FeB (Pnma), -3% uniaxial strain along [100]
functional: DFT (PBEsol)
lattice parameter a: 5.157 Å
cell length b: 3.004 Å
unit-cell edge length c: 3.964 Å
density: 7.212 g/cc
average distance from each atom to its closest neighbor: 1.958 Å
minimum first-shell distance around Fe: 2.095 Å
measured: FeB (Pnma): a = 5.505 Å (powder XRD, on the paper's own axes); unstrained FeB (Pnma): density 6.75 g/cm³

Cd₂Te₃Zn (Imm2)
functional: DFT (PBEsol)
lattice parameter a: 4.478 Å
cell length b: 13.46 Å
unit-cell edge length c: 6.367 Å
density: 5.823 g/cc
average distance from each atom to its closest neighbor: 2.691 Å
minimum first-shell distance around Zn: 2.627 Å

Ag2LiCl2Br (P3m1), -1.5% biaxial strain in the (0001) plane
functional: DFT (PBEsol)
lattice parameter a: 3.789 Å
unit-cell edge length c: 9.588 Å
density: 5.203 g/cc
average distance from each atom to its closest neighbor: 2.667 Å
minimum first-shell distance around Cl: 2.570 Å
d_max from Cl to its first coordination shell: 2.738 Å

AlBN2 (P3m1), at 6 GPa
functional: rev-vdW-DF2
lattice parameter a: 2.764 Å
unit-cell edge length c: 13.86 Å
density: 3.576 g/cc
average distance from each atom to its closest neighbor: 1.659 Å
minimum first-shell distance around Al: 1.796 Å
d_max from Al to its first coordination shell: 1.867 Å

orthorhombic GeNi₂, under biaxial strain of -1% in the (100) plane
functional: DFT (PBE)
lattice parameter a: 5.230 Å
cell length b: 3.793 Å
unit-cell edge length c: 7.205 Å
density: 8.829 g/cc
average distance from each atom to its closest neighbor: 2.379 Å
minimum first-shell distance around Ge: 2.357 Å

SbScSe₂Te (R3m), +1.5% [11̄00] uniaxial strain
functional: PBE+D3(BJ)
lattice parameter a: 4.024 Å
unit-cell edge length c: 28.50 Å
density: 5.690 g/cc
average distance from each atom to its closest neighbor: 2.790 Å
minimum first-shell distance around Te: 2.839 Å
d_max from Te to its first coordination shell: 2.847 Å

O₈Si₃Sn (Immm), under biaxial strain of -3% in the (010) plane
functional: DFT (PBEsol)
lattice parameter a: 5.486 Å
cell length b: 6.142 Å
unit-cell edge length c: 6.064 Å
density: 5.379 g/cc
average distance from each atom to its closest neighbor: 1.773 Å
minimum first-shell distance around Si: 1.739 Å

C₅NbTa₂Ti₂ (R3m), -3% [11̄00] uniaxial strain
functional: DFT (PBEsol)
lattice parameter a: 3.043 Å
unit-cell edge length c: 38.27 Å
density: 9.739 g/cc
average distance from each atom to its closest neighbor: 2.159 Å
minimum first-shell distance around C: 2.131 Å
d_max from C to its first coordination shell: 2.217 Å

NbSi₆Ti₂ (C222), +1.5% [010] uniaxial strain
functional: DFT (PBE)
lattice parameter a: 4.753 Å
cell length b: 8.346 Å
unit-cell edge length c: 6.591 Å
density: 4.537 g/cc
average distance from each atom to its closest neighbor: 2.576 Å
minimum first-shell distance around Si: 2.549 Å

Cd₂Cr₉Tb (P4/mbm)
functional: DFT (PBE)
lattice parameter a: 8.362 Å
unit-cell edge length c: 5.149 Å

C₃Ge₂Si₄Sn (R3m)
functional: rev-vdW-DF2
lattice parameter a: 3.138 Å
unit-cell edge length c: 52.52 Å
density: 4.588 g/cc
average distance from each atom to its closest neighbor: 2.101 Å

Ga₂Ge₂Te₅ (P3̄m1)
functional: rev-vdW-DF2
lattice parameter a: 4.131 Å
density: 6.280 g/cc
average distance from each atom to its closest neighbor: 2.843 Å